DFT results

Task: estimate the DFT (r2SCAN) result for Cl6CoInMg (space group No. 149).
Answer: volume 25.0 Å³/atom

Task: estimate the DFT-PBEsol result for B2 AuSc (remark: without LO-TO splitting).
Answer: highest zone-center phonon frequency 153 cm-1

Q: What does hybrid DFT (HSE06) give for PScTe (space group No. 129)?
A: The density of states within about 0.2 eV of the Fermi level is 0.314 states/eV per atom.

Q: What does MACE-MPA-0 (machine-learned potential) give for Ba2CdO6Se (space group No. 225)?
A: The bulk modulus is 93 GPa.

Task: estimate the hybrid DFT (HSE06) result for Se3Te3TiZr2 (space group No. 156) (remark: doubtful: it includes the strain energy of another functional's geometry).
Answer: formation energy -1.17 eV/atom

Task: estimate the EAM (force field) result for CoPt3 (space group No. 59).
Answer: volume 14.0 Å³/atom
As measured, CoPt3 (Pm-3m) has a volume of 14.06 Å³/atom (diffraction).

Q: What does DFT-PBEsol give for CaSe3Si (space group No. 221)?
A: The volume is 22.8 Å³/atom.

Task: estimate the PET-MAD-S 1.6 (machine-learned potential) result for CdCsP2Sb (space group No. 12).
Answer: formation energy -0.30 eV/atom